First-principles data

Task: estimate the r2SCAN+rVV10 result for MgTe (No. 129) (spin-restricted).
Answer: heat of formation -0.93 eV/atom
As measured, MgTe (P63mc) has a formation enthalpy of -208 kJ/mol (powder, tabulated experimental enthalpy).

Q: What does r2SCAN+rVV10 give for TlFeTe₂ (No. 43)?
A: The ρ_calc is 6.56 g/cm^3 and the cohesive energy per atom is 3.19 eV/atom.

Task: estimate the DFT (r2SCAN) result for Ta₃GaC₂ (No. 194).
Answer: volume 13.1 Å³ per atom

Q: What does a learned potential, quasi-harmonic to first order, on a structure that the potential relaxed and DFT didn't give for Ni11Ir (P4/mmm)?
A: The mean linear thermal expansivity at 300 K calculated with a machine-learned force field (MLFF) is 10.9 ×10⁻⁶ K⁻¹, the average coefficient of linear thermal expansion between 300 and 1000 K from a machine-learned interatomic potential is 11.5 ×10⁻⁶ K⁻¹, the mean Grüneisen constant at 300 K using a machine-learned force field is 1.90, the thermal pressure coefficient αK_T at 300 K (MLIP) is 6.59 MPa/K, the lattice thermal expansion coefficient (1/a)(da/dT) at 300 K with an ML potential is 12.1 ×10⁻⁶ K⁻¹ and the linear thermal expansion coefficient along the b axis at 300 K from a machine-learned potential is 12.1 ×10⁻⁶ K⁻¹.

Task: estimate the DFT (r2SCAN) result for BaGa₂GeTe₅ (No. 5).
Answer: heat of formation -0.54 eV/atom

Q: What does DFT (r2SCAN) give for LiMg2CoFeS5 (P3m1)?
A: The ρ_calc is 3.03 g/cm^3, the energy above the lowest-energy combination of other phases is 116 meV/atom, the cohesive energy per atom is 3.96 eV/atom and the electronic density of states at the Fermi level N(EF) is 0.31 per eV per atom.

Q: What does DFT (r2SCAN) give for Cu2ZnO4 (P2/c)?
A: The G is 33 GPa and the Young's modulus of elasticity is 86 GPa.

Task: estimate the r2SCAN+rVV10 result for LaHfSbO₅ (No. 29).
Answer: ρ_calc 7.33 g/cm^3, energy above the lowest-energy combination of other phases 97 meV/atom and cohesive energy per atom 6.54 eV/atom